HSE06 hybrid DFT predicts that BaMg2P2 [I4/mmm] has a calculated smallest direct gap of 1.961 eV and a directionally averaged hole effective mass (harmonic mean) of 0.509 m0.

GGA-PBEsol gives LaFeO3 [Imma] (-0.8% biaxial strain in the (001) plane) (remark: doubtful) an energy difference ΔE with respect to the unstrained lattice of 1.276 meV/atom and a mean in-plane stress (negative in compression) of -2.367 GPa.

HSE06 hybrid DFT predicts that YTi2Ge4 [Immm] (on the lattice of YSc2Ge4) has a calculated electronic band gap of 0.00 eV.

SevenNet-0 (machine-learned potential) gives PtCu2Te6 [P-31m] a mean atomic volume of 24.4 Å³ per atom.

In the lab, Sb (R-3m) at ambient pressure shows a volume of 30.21 Å³/atom (299 K, diffraction). r²SCAN+SOC predicts that Sb [Im-3m] (at 4 GPa) has a mean atomic volume of 25.5 Å³ per atom.

r2SCAN meta-GGA gives La2Y3LuO9 [P3m1] (-2.4% uniaxial strain along [0001]) a unit-cell parameter a of 3.765 angstrom, a c lattice constant of 17.34 angstrom, a calculated density of 6.735 g/cc, a mean nearest-neighbour distance of 2.315 angstrom, a minimum distance from O to its nearest neighbors of 2.191 angstrom and a maximum distance from O to its first-shell neighbors of 3.139 angstrom.

DFT-LDA predicts that TaMnPt2 [I4/mmm] has a mean atomic volume of 14.3 Å³ per atom.

r2SCAN meta-GGA predicts that ordered Cd0.4Zn0.6S0.4Te0.6 [R3m] has a mean atomic volume of 27.3 Å³ per atom.

HSE06 hybrid DFT predicts that La2Cu4P3 [I-4m2] has a mean atomic volume of 18.2 Å³ per atom.

Experimentally, unstrained SiO2 (phase not stated) has a band gap of 9.0 eV (indirect). GGA-PBEsol gives SiO2 [P6_322] (-2.4% uniaxial strain along [0001]) a calculated electronic band gap of 5.47 eV.

SG4 predicts that Au2Ag2Ga [P4/mbm] has a calculated electronic band gap of 0.00 eV.

r2SCAN meta-GGA gives Y2Pt4PbGa [P-3m1] a calculated density of 12.82 g/cc, a mean nearest-neighbour distance of 2.779 angstrom, a unit-cell parameter a of 4.483 angstrom, a c lattice constant of 9.188 angstrom and a mean bond length between the Pb site and its 6 nearest neighbours of 2.762 angstrom.